Computed values

Task: estimate the SevenNet-0 (machine-learned potential) result for a (100) slab of monoclinic FeNiGeSi [P21] (9.1 Å slab).
Answer: surface energy 0.75 J/m2

Task: estimate the DFT (PBEsol) result for orthorhombic molybdenum diphosphide (MoP2) [Cmc21].
Answer: lattice constant a 3.123 Å, lattice constant b 11.14 Å, lattice constant c 4.949 Å, density 6.093 g/cm³, mean distance to the nearest neighbour 2.264 Å and shortest distance between two atoms 2.162 Å
Experimentally, it has a = 3.145, b = 11.184, c = 4.984 Å (X-ray powder diffraction, on the paper's own axes).

Q: What does DFT (PBEsol) give for a (010) slab of orthorhombic SnGeO4 [Cmmm] (9.8 Å slab)?
A: The surface energy is 1.21 J/m2.

Q: What does hybrid DFT (HSE06) give for S substituting for Cl in Cs2ReCl6 [Fm-3m] (1 in 24)?
A: The theoretical gap between filled and empty levels is 1.210 eV, the net spin moment of the cell is 11 μB and the largest spin moment on one atom is 2.599 μB.

Task: estimate the optB86b-vdW result for a (100) slab of tetragonal WGeSi [I4mm] (4.9 Å slab).
Answer: work function 4.94 eV

Q: What does PBE+D3(BJ) give for a Te_{Se}⁰ center (site 7 of 7) in monoclinic W4Se7Te [Pm] (simulation box of 24 atoms)?
A: The mean outward shift of the defect site's first shell of neighbours is 0.044 Å and the largest shift of a host atom is 0.070 Å.

Q: What does DFT-LDA give for a (110) slab of tetragonal Ti2CN [P4/mmm] (8.5 Å slab)?
A: The work function is 3.87 eV.

Task: estimate the DFT (r2SCAN) result for a Cl_{S} center in trigonal MgSn2SSe2 [P-3m1] (substitution level 1/4).
Answer: lattice constant a 4.077 Å, lattice constant c 10.29 Å, mean distance from the doped site to its 6 nearest neighbours 3.018 Å and change in volume per atom 1.480 %

Task: estimate the DFT (PBEsol) result for rhombohedral Sr6MgCdIr2O12 [R32] (remark: doubtful).
Answer: density of states within about 0.4 eV of the Fermi level 0.346 states/eV per atom and spin polarisation near the Fermi level -44.30 %

Task: estimate the TPSS result for monoclinic CdAlGaSe4 [C2] (remark: doubtful: it includes the strain energy of another functional's geometry).
Answer: energy of mixing from CdGa2Se4 and CdAl2Se4 in the I-4 structure 0.422 meV/atom

Task: estimate the DFT (r2SCAN) result for monoclinic Hf5ZrN4 [Pm].
Answer: density of states within about 0.4 eV of the Fermi level 0.310 states/eV per atom and energy of mixing from Hf3N2 and Zr3N2 in the R-3m structure 0.274 meV/atom

Task: estimate the LAK result for the (001) surface of rock-salt SrO [Fm-3m] (7.8 Å film).
Answer: electron affinity 1.22 eV
Experiment gives SrO (Fm-3m) an electron affinity of 1 eV.